{"compound": "Hf4N3", "space_group": "C2/m, no. 12", "system": "(101) surface", "method": "r2SCAN", "work function [eV]": 3.06}
{"compound": "Pt5CdAs", "space_group": "P4/mmm, no. 123", "method": "r2SCAN", "volume [Å³ per atom]": 16.4}
{"compound": "LuTiTaO6", "space_group": "P21/c", "method": "r2SCAN", "calculated least direct gap [eV]": 3.89}
{"compound": "Dy2Rh6B", "space_group": "Fm-3m, no. 225", "method": "r2SCAN", "volume [Å³ per atom]": 15.0}
{"compound": "Cd8Zn23MnTe32", "space_group": "P-42m, no. 111", "method": "r²SCAN+rVV10", "remark": "the magnetic order is undecided", "magnetic moment [μB per atom]": 0.08}
{"compound": "Cd2SbBr", "space_group": "I-42d, no. 122", "method": "HSE06", "calculated least direct gap [eV]": 1.27, "calculated band gap with spin-orbit coupling [eV]": 1.13}
{"compound": "Mg3NF3", "space_group": "Pmmm, no. 47", "method": "derived from HSE06, and from the study of self-trapping (r²SCAN, with the carrier's self-interaction removed), with any spin-orbit correction", "calculated band gap, with any spin-orbit shift, less the depth of the self-trapped hole's level [eV]": 1.89}
{"compound": "CsCl-type CoSi", "method": "r2SCAN", "bulk modulus [GPa]": 214, "measured": "CoSi (P213): bulk modulus = 207 GPa"}
{"compound": "RuSeS", "space_group": "P213, no. 198", "method": "HSE06+D3", "calculated band gap [eV]": 1.58}
{"compound": "NaTaN2", "space_group": "R-3m, no. 166", "method": "HSE06", "calculated least direct gap [eV]": 2.92, "calculated band gap with spin-orbit coupling [eV]": 2.18}
{"compound": "rutile MoO2", "space_group": "P42/mnm, no. 136", "method": "r²SCAN+U+rVV10", "shear modulus [GPa]": 99, "Young's modulus [GPa]": 261}
{"compound": "BaGa2SiSe6", "space_group": "P1, no. 1", "system": "(01-2) surface", "method": "r²SCAN+rVV10", "surface energy [J/m²]": 0.60}
{"compound": "Ba2Ni2Ga", "space_group": "R-3m, no. 166", "method": "r²SCAN+rVV10", "elongation of the equilibrium shape": 1, "flatness of the equilibrium shape": 1.91, "share of the equilibrium shape on its main form of face [%]": 41, "mean surface energy of the equilibrium shape [J/m²]": 0.55, "formation energy of a 5 nm particle [eV per atom]": -0.111, "sphericity of the equilibrium shape": 0.86}
{"compound": "Al3PSe2S", "space_group": "Cm, no. 8", "method": "r²SCAN+rVV10", "density [g/cm³]": 3.81, "cohesive energy [eV/atom]": 4.11, "states at Fermi level [per eV per atom]": 0.029}
{"compound": "K10O3I4", "space_group": "I4/mmm, no. 139", "method": "r2SCAN", "bulk modulus [GPa]": 19}
{"compound": "NaGe26Te27", "space_group": "Fm-3m, no. 225", "method": "HSEsol", "calculated band gap [eV]": 0.00}
{"compound": "Pb16Tm7LuSb8O48", "space_group": "C2, no. 5", "method": "r²SCANh", "remark": "4f levels left out", "calculated band gap [eV]": 3.99}
{"compound": "Ta16AgC8As7", "space_group": "P-6m2, no. 187", "method": "r2SCAN", "density [g/cm³]": 13.20, "energy above competing phases [meV/atom]": 57, "cohesive energy [eV/atom]": 7.20, "states at Fermi level [per eV per atom]": 0.31}
{"compound": "LiPr2Zn16", "space_group": "R3m, no. 160", "system": "(01-12) surface", "method": "r2SCAN", "surface energy [J/m²]": 1.22}
{"compound": "SbPO2F6", "space_group": "P-1, no. 2", "system": "(11-1) surface", "method": "r²SCAN+rVV10", "surface energy [J/m²]": 0.17}
{"compound": "MgZrN2", "space_group": "I41/amd, no. 141", "method": "r2SCAN", "remark": "no self-trapped carrier was found", "electron self-trapping energy [eV]": 0.00, "self-trapping energy of an electron on a metal or metalloid [eV]": 0.00}
{"compound": "Y2(CN2)3", "space_group": "R-3c, no. 167", "method": "r²SCAN+rVV10", "formation energy [eV per atom]": -0.95}
{"compound": "Sr2Ir", "space_group": "P-3m1", "system": "(0001) surface", "method": "r²SCAN+rVV10", "work function [eV]": 2.26}
{"compound": "Nd8YCr7O24", "space_group": "P-1, no. 2", "method": "r²SCAN+U", "remark": "4f moments left out", "largest atomic moment [μB]": 2.41, "magnetisation [T]": 0.07, "lead of parallel spins over the best other order [meV per magnetic atom]": -30}
{"compound": "pyrochlore Y2Ge2O7", "space_group": "Fd-3m, no. 227", "method": "r2SCAN", "formation energy [eV per atom]": -2.85}
{"compound": "NaSr2Ga7", "space_group": "C222, no. 21", "system": "(011) surface", "method": "r2SCAN", "surface energy [J/m²]": 0.61}
{"compound": "Be8PbSn7As12P4", "space_group": "P1, no. 1", "system": "(01-1) surface", "method": "r2SCAN", "surface energy [J/m²]": 0.87}
{"compound": "LiMgSb", "space_group": "F-43m, no. 216", "system": "(111) surface", "method": "r2SCAN", "surface energy [J/m²]": 0.74}
{"compound": "Rh2CdGa", "space_group": "P4/mmm, no. 123", "method": "r2SCAN", "bulk modulus [GPa]": 178}
{"compound": "AgZn2AlS4", "space_group": "I-42m", "method": "r2SCAN", "binding energy of a hydrogen-like donor [meV]": 47.8, "orbital radius of a hydrogen-like donor [Å]": 18.2, "static permittivity that screens a point charge": 8.3}
{"compound": "AgScSeS", "space_group": "R3m, no. 160", "system": "neutral missing Ag atom", "method": "r²SCAN+rVV10", "change of the net moment by a vacancy [μB]": 0.00}
{"compound": "half-Heusler MgPdSb", "space_group": "F-43m, no. 216", "method": "RPBE", "adsorption energy of O by RPBE [eV]": 0.32, "adsorption energy of CO by RPBE [eV]": -0.74, "adsorption energy of O less that of CO by RPBE [eV]": 1.058}